{"compound": "TiV2NbO8", "space_group": "Pm", "method": "PBEsol", "net magnetic moment [μB per atom]": 0.2}
{"compound": "zinc-blende AlP", "system": "+3.6% [110] uniaxial strain", "method": "LDA", "hole mass (harmonic mean over directions) [m_e]": 0.341, "energy relative to the unstrained cell [meV/atom]": 9.596, "uniaxial stress, positive in tension [GPa]": 4.240}
{"compound": "ordered GaSe0.5S0.5", "space_group": "R3m", "method": "PET-OMat-S+D3(BJ) (machine-learned potential)", "volume [Å³ per atom]": 23}
{"compound": "In4GaAlN6", "space_group": "Cm", "method": "PBEsol", "volume [Å³ per atom]": 14}
{"compound": "4H-Ag", "space_group": "P63/mmc", "method": "PBEsol", "remark": "without LO-TO splitting", "highest zone-center phonon frequency [cm⁻¹]": 180}
{"compound": "In2GaSbAs2", "space_group": "P3m1", "system": "-1.6% [0001] uniaxial strain", "method": "PBEsol", "calculated band gap [eV]": 0.0}
{"compound": "NaCl-type InAs", "method": "SCAN", "remark": "doubtful: it includes the strain energy of another functional's geometry", "formation energy [eV per atom]": -0.1, "experiment": "InAs (F-43m): formation enthalpy -58.6 kJ/mol, or -0.304 eV/atom (298 K)"}
{"compound": "AsF5", "space_group": "I4/m", "system": "at 1.5 GPa", "method": "PBE+D3(BJ)", "remark": "without LO-TO splitting", "highest zone-center phonon frequency [cm⁻¹]": 738}
{"compound": "ordered W0.25Mo0.75S2", "space_group": "Pmm2", "method": "rev-vdW-DF2", "formation energy [eV per atom]": -1.0}
{"compound": "Hf2ZrNbO8", "space_group": "Pmm2", "method": "LDA", "remark": "doubtful", "density of states within about 0.4 eV of the Fermi level [states/eV per atom]": 0.255}
{"compound": "MgHfN2", "space_group": "I-42d", "method": "PBE", "volume [Å³ per atom]": 14}
{"compound": "HfRhSn", "space_group": "P-62m", "method": "r2SCAN", "volume [Å³ per atom]": 19}
{"compound": "YGa2AlN4", "space_group": "Pm", "method": "LDA", "mean electron effective mass [electron masses]": 0.20}
{"compound": "ScAlGaN3", "space_group": "Cm", "method": "LDA", "volume [Å³ per atom]": 12}
{"compound": "SrNbO3", "space_group": "Pm-3m", "system": "at 20 GPa", "method": "PBEsol+SOC", "density of states within about 0.2 eV of the Fermi level [states/eV per atom]": 0.211}
{"compound": "CrSi2", "space_group": "P6422", "system": "-1.5% isotropic strain within the (0001) plane", "method": "SevenNet-0 (machine-learned potential)", "volume [Å³ per atom]": 12, "experiment": "unstrained CrSi2 (P6422): volume 12.02 Å³/atom (diffraction)"}
{"compound": "FePt2Mn", "space_group": "Pmmm", "method": "PBE", "remark": "not the ground state; doubtful: it includes the strain energy of another functional's geometry", "formation energy [eV per atom]": -0.2}
{"compound": "MoSSe", "system": "atomically thin sheet", "method": "HSE06", "remark": "doubtful", "work function [eV]": 5.1}
{"compound": "La2PdNiGa4", "space_group": "Amm2", "system": "+0.5% [010] uniaxial strain", "method": "PBEsol", "longest distance from La to its first shell of neighbours [Å]": 3.416, "mean transverse strain [%]": -0.133}
{"compound": "SnReS4", "space_group": "P-6m2", "method": "PBE+D3(BJ)", "volume [Å³ per atom]": 20}
{"compound": "3R-MoTe2", "space_group": "R3m", "method": "LDA", "volume [Å³ per atom]": 24, "experiment": "MoTe2 (P63/mmc): volume 24.96 Å³/atom (diffraction)"}
{"compound": "TiN", "space_group": "Fm-3m", "system": "same cell size and shape as ScN", "method": "PBE", "remark": "without LO-TO splitting", "highest zone-center phonon frequency [cm⁻¹]": 305}
{"compound": "Ti4CN3", "space_group": "Cmmm", "method": "PET-OMat-S (machine-learned potential)", "volume [Å³ per atom]": 10}
{"compound": "HfZrTi2NbN5", "space_group": "Imm2", "method": "r2SCAN", "longest distance from Hf to its first shell of neighbours [Å]": 2.251}
{"compound": "TiCl4", "space_group": "P2/c", "system": "same cell size and shape as HfCl4", "method": "vdW-DF-cx", "hole mass (harmonic mean over directions) [m_e]": 3.045}
{"compound": "LiBiO2", "space_group": "R-3m", "method": "PBE", "formation energy [eV per atom]": -1.3}
{"compound": "HfSnO4", "space_group": "Cm", "method": "r2SCAN", "volume [Å³ per atom]": 14}
{"compound": "ordered MoSe0.25Te1.75", "space_group": "Pm", "system": "-1.6% isotropic strain within the (001) plane", "method": "rev-vdW-DF2", "energy relative to the unstrained cell [meV/atom]": 6.560, "mean in-plane stress, positive in tension [GPa]": -2.644}
{"compound": "ordered Al0.5In0.5CuO2", "space_group": "P-3m1", "system": "-0.8% isotropic strain within the (0001) plane", "method": "PBEsol", "volume [Å³ per atom]": 12}
{"compound": "CdSb", "space_group": "Pbca", "system": "-3% isotropic strain within the (010) plane", "method": "r²SCAN+rVV10", "remark": "doubtful", "energy relative to the unstrained cell [meV/atom]": 13.44}
{"compound": "TiTaW2Co12", "space_group": "Amm2", "system": "-0.75% isotropic strain within the (001) plane", "method": "PET-OMat-S (machine-learned potential)", "energy relative to the unstrained cell [meV/atom]": 2.003, "mean in-plane stress, positive in tension [GPa]": -3.701}
{"compound": "SnWO5", "space_group": "Pm", "system": "+1.2% [001] uniaxial strain", "method": "PBE", "energy relative to the unstrained cell [meV/atom]": 0.545, "uniaxial stress, positive in tension [GPa]": 0.998}